formula & symmetry & case & measured & functional & result \\
\hline
cubic Fe$_{15}$V$_{4}$Ti$_{5}$Si$_{8}$ & F$\bar{4}$3m & - & - & DFT-r2SCAN & theoretical energy band gap 0.00 eV \\
tetragonal Rh$_{3}$Mg$_{2}$Dy & I4/mmm & - & - & phonons alone in r²SCAN, at 300 K & electron λ$_{mfp}$ (300 K, r2SCAN) 15.7 nm \\
orthorhombic InKGe$_{3}$Si$_{2}$ & Cmc2$_{1}$ & - & - & DFT-r2SCAN & G 41 GPa; Young's modulus 100 GPa \\
hexagonal MgPo & P6$_{3}$/mmc & - & - & r²SCAN+rVV10 & theoretical energy band gap 0.88 eV \\
hexagonal VS & P6$_{3}$/mmc & - & density 4.89 g/cm³ (hexagonal, theoretical density) & DFT-r2SCAN & crystal density 4.40 g/cc; energy above the convex hull of competing phases -95 meV per atom; atomization energy per atom 5.13 eV atom⁻¹ \\
orthorhombic NaIO$_{3}$ & Pnma & temperature: 300 & - & DFT-r2SCAN & lattice thermal conductivity along the c axis at 300 K (BTE, r2SCAN) 1.52 W/m-K \\
Sn6Ge7Te10S3 & R3 & temperature: 300, bands: hse06, carriers: holes, doping: 19 & - & strained cells' levels (r²SCAN, without spin-orbit coupling) & hole deformation potential Ξ$_{h}$ 3.8 eV \\
tetragonal VFeO$_{4}$ & I4$_{1}$md & - & VFeO4 (Cmcm): volume 11.86 Å³/atom (diffraction) & r²SCAN+U & volume per atom 10.1 Å^3/atom \\